Simulation summary

| crystal | space group | system | experiment | functional | remark | result |
|---|---|---|---|---|---|---|
| NbAs | #109 | (110) surface plane, 7.3 Å film | bulk NbAs (I41md): band gap 0 eV (a metal, no gap) | optB88-vdW | - | calculated band gap 0.00 eV |
| WC-type NbN | P-6m2 | Bi substituting for Nb, 1 in 18 | - | DFT (PBE) | - | energy of substitution 6.43 eV |
| Pb6S5Se | P-3m1 | (10-10) surface, 3.6 Å film | - | DFT (PBEsol) | - | surface energy per unit area 0.48 J/m2 |
| tetragonal WSi<sub>2</sub> | - | (001) surface plane, 11.8 Å film | WSi2 (I4/mmm): work function 4.7 eV (approximate mid-value of reported values) | DFT (PBE) | - | work function Φ 4.49 eV |
| B<sub>2</sub>SbAs | #160 | neutral B vacancy (next to 1 As and 3 Sb), 32-atom cell | - | DFT (PBEsol) | doubtful | total magnetic moment per cell 0.137 Bohr magnetons; largest atomic spin magnetic moment 0.023 Bohr magnetons |
| Pb2Si3C5 | C2 | (100) surface, 15.0 Å film | - | DFT (PBE) | - | surface energy per unit area 1.30 J/m2 |
| PtNiSi2 | Pmn21 | (100) surface, 7.0 Å film | - | DFT (PBE) | - | surface energy per unit area 1.57 J/m2 |
| Hf<sub>2</sub>ZrSe<sub>4</sub>Te<sub>2</sub> | #156 | Se-site I (site 4 of 4), 1 in 16 | - | DFT (LDA) | doubtful: it includes the strain energy of another functional's geometry | energy of substitution 0.14 eV |